1. Sn3As4 (P63/m): rev-vdW-DF2 ΔE_f 0.2 eV/atom
2. InGa4As2Sb3 (I-4m2), +1.6% biaxial strain in the (001) plane: DFT (PBEsol) ⟨σ_∥⟩ (tension positive) 1.238 GPa
3. cubic perovskite lead metastannate: LAK calculated electronic band gap 2.4 eV [experiment: PbSnO3 (Fd-3m): band gap = 2.8 eV (powder, UV-vis diffuse reflectance)]
4. YCo₂Pb₂ (I4/mmm): PET-OMat-S (machine-learned potential) cell volume per atom 21 Å^3/atom
5. LiH (Fm-3m): PBE+D3(BJ) cell volume per atom 7 Å^3/atom [experiment: volume = 8.16 Å³/atom (diffraction)]
6. NaYPb₂O₆ (P4/mmm), external pressure of 4 GPa: DFT (PBEsol) cell length a 4.063 Å, lattice parameter c 8.536 Å, calculated density 7.332 g/cm³, average nearest-neighbor distance ⟨d_NN⟩ 2.234 Å, average Pb-site bond length (6 nearest neighbors) 2.112 Å
7. CaCdCl₄ (P2/m): HSE06@PBE calculated electronic band gap 5.1 eV
8. Sc₂GeSiO₇ (Cm), under biaxial strain of +1.6% in the (001) plane: DFT (PBEsol) calculated electronic band gap 4.4 eV
9. Ge3SnTi2O9 (P4/mmm): MACE-MPA-0 (machine-learned potential) ΔE_f -1.8 eV/atom
10. KSc₂AgO₄ (C2/m): DFT-LDA calculated electronic band gap 2.3 eV
11. InGa₃Al₂N₆ (P3m1): PET-MAD-S 1.6 (machine-learned potential) Hill-averaged shear modulus G_H 97.79 GPa, Hill-averaged Young's modulus 248.9 GPa, elastic stiffness constant C11 324.9 GPa, elastic stiffness constant C12 120.5 GPa, elastic stiffness constant C13 98.10 GPa, elastic stiffness constant C33 361.4 GPa
12. Na3Cu3P2 (Pmmm): MACE-MPA-0 (machine-learned potential) cell volume per atom 23 Å^3/atom
13. LaYLu₂O₆ (Pm), [100] axis strained uniaxially by -2%: DFT (PBE) total energy per atom referenced to zero strain 2.213 meV atom⁻¹, uniaxial stress (tension positive) -2.329 GPa
14. TaSbS5 (I4mm): DFT-LDA N(E) within ~0.2 eV of E_F 0.418 states/eV per atom
15. LaLuSc₂O₆ (R3): DFT (PBEsol) (remark: doubtful) harmonic average of the effective mass of holes over crystal directions 2.132 m_e
16. TiSiC₂ (P3m1): GW (G₀W₀@PBE) calculated lowest direct band-gap energy E_dir 1.405 eV
17. NaLaHf₂Se₆ (Amm2), constrained to the NaLaHf₂S₆ lattice: DFT (PBE) average nearest-neighbor distance ⟨d_NN⟩ 2.655 Å, average Se-site bond length (2 nearest neighbors) 2.538 Å
18. TaWCN (P3m1): SevenNet-0 (machine-learned potential) cell volume per atom 11 Å^3/atom
19. lead scandium tantalate (Amm2): LDA+U cell volume per atom 13 Å^3/atom
20. CdZn₃S₃Se (R3m), under biaxial strain of +1% in the (0001) plane: Stillinger-Weber (force field) total energy per atom referenced to zero strain 1.932 meV atom⁻¹, ⟨σ_∥⟩ (tension positive) 1.376 GPa
21. half-Heusler YNiSb: revTPSS cell volume per atom 21 Å^3/atom [experiment: volume = 20.96 Å³/atom (diffraction)]
22. lithium indium oxide (R3̄m): DFT (PBEsol) calculated lowest direct band-gap energy E_dir 2.496 eV
23. Y₂GeSiO₇ (Cm): DFT (PBE) calculated density 4.245 g/cm³, average nearest-neighbor distance ⟨d_NN⟩ 1.795 Å, cell length a 6.981 Å, lattice parameter b 9.151 Å, lattice parameter c 4.894 Å, β angle of the conventional unit cell 102.2 °
24. Re₂TeMoO₁₂ (P4mm): DFT (PBEsol) ΔE_f -1.5 eV/atom